DFT results

Ga2Se2S (space group Cm) was studied in MACE-MPA-0+D3(BJ) (machine-learned potential), where its average volume per atom equals 22.2 Å³ per atom.
orthorhombic LuAl2GaN4 (space group Pmm2, No. 25) was studied in DFT (PBEsol), where its average volume per atom equals 12.0 Å³ per atom.
orthorhombic GaAlSe3 (space group Cmc2_1, No. 36) was studied in HSE06+D3(BJ), where its m_e* equals 0.36 m₀.
orthorhombic Pb2GeSeTe2 (space group Imm2, No. 44) was studied in DFT-LDA, where its average volume per atom equals 28.4 Å³ per atom.
Within r2SCAN meta-GGA, monoclinic Ca2In3GaTe8 (space group Pm, No. 6) (+3.6% (010) biaxial strain) is found to have an average volume per atom of 36.1 Å³ per atom.
YAuP (space group P-6m2) was studied in DFT (PBEsol), where its bulk modulus K equals 115 GPa.
trigonal Pt3Se4Te2 (space group P3m1, No. 156) was studied in r2SCAN+rVV10, where its DOS near E_F (about ±0.2 eV) equals 0.289 states/eV per atom.
rhombohedral Mg2Zn3S3Te2 (space group R3m, No. 160) (under uniaxial strain of +2% in the [1-100] direction, other dimensions fixed) was studied in DFT (PBEsol), where its frequency of the lowest Γ-point optical mode (negative values denote imaginary frequencies) equals 27.68 1/cm.
trigonal B2Al2P3As (space group P3m1, No. 156) was studied in DFT-LDA, where its frequency of the lowest Γ-point optical mode (negative values denote imaginary frequencies) equals 79.59 1/cm.
Within MS1, orthorhombic Ga3AlSb2P2 (space group Cmm2, No. 35) is found to have a calculated band gap of 0.51 eV.
Within DFT (PBEsol), rhombohedral FrBe2BO3F2 (space group R32, No. 155) (+1% (0001) biaxial strain) is found to have a static relative permittivity of 5.6.
Within DFT (PBEsol), orthorhombic Sr2YScPt4Zn2 (space group C222, No. 21) is found to have a DOS near E_F (about ±0.4 eV) of 0.522 states/eV per atom, an isotropic shear modulus μ (Hill approximation) of 28.90 GPa, an aggregate Young's modulus Y (VRH) of 78.27 GPa, a highest phonon frequency at q = 0 for the cell used in the calculation of 239.2 1/cm, a mixing enthalpy with respect to I-4m2 SrScPt2Zn and I-4m2 SrYPt2Zn of 2.405 meV/atom and a Voigt-Reuss-Hill Poisson ratio ν_VRH of 0.354.
trigonal CsLiGeF6 (space group P312, No. 149) (lattice fixed to that of RbLiGeF6) was studied in DFT (PBEsol), where its calculated min. direct gap equals 6.198 eV.
Cr5Pt (space group Cmmm) was studied in r2SCAN meta-GGA (remark: doubtful), where its average volume per atom equals 13.9 Å³ per atom.
monoclinic HfSiP2 (space group Pm, No. 6) was studied in HSE06 hybrid DFT (remark: without LO-TO splitting), where its highest optical phonon frequency at Γ equals 524 1/cm.
TiCu2Ga (space group P4/mmm) was studied in r2SCAN+SOC, where its E_form equals -0.17 eV atom⁻¹.
orthorhombic Zn3Se2Te (space group Imm2, No. 44) was studied in DFT (PBEsol), where its bulk modulus K equals 59 GPa.
Within SevenNet-0 (machine-learned potential), monoclinic Mg6HfZr2In3 (space group C2/m, No. 12) is found to have an E_form of -0.09 eV atom⁻¹.
Within HSE06 hybrid DFT, cubic YScCuIn (space group F-43m, No. 216) (remark: doubtful: it includes the strain energy of another functional's geometry) is found to have an E_form of -0.41 eV atom⁻¹.
scheelite LuVO4 (-1.2% (110) biaxial strain) was studied in DFT (PBEsol), where its frequency of the lowest Γ-point optical mode (negative values denote imaginary frequencies) equals 111.7 1/cm, its mean high-frequency relative permittivity equals 5.404 and its long-wavelength index of refraction (isotropic average) equals 2.325.
rhombohedral Pd4Ag (space group R-3m, No. 166) was studied in r2SCAN meta-GGA, where its average volume per atom equals 15.3 Å³ per atom.
Within r2SCAN meta-GGA, orthorhombic In3AlAs2Sb2 (space group Cmm2, No. 35) (+1% strain applied along the [010] axis) is found to have an average volume per atom of 30.3 Å³ per atom.
delafossite PdCoO2 (space group R-3m, No. 166) ((10-10) plane strained biaxially by +1.6%, remaining dimensions unchanged) was studied in r2SCAN meta-GGA, where its calculated band gap equals 0.00 eV. Measurements on unstrained PdCoO2 (R-3m) find a band gap of 0 eV (a metal, no gap).
monoclinic Mg5S3Se2 (space group Cm, No. 8) (+1.2% (001) biaxial strain) was studied in PET-OMAD-S (machine-learned potential), where its E_strain equals 1.136 meV/atom and its mean in-plane stress σ_∥ (positive = tensile) equals 0.645 GPa.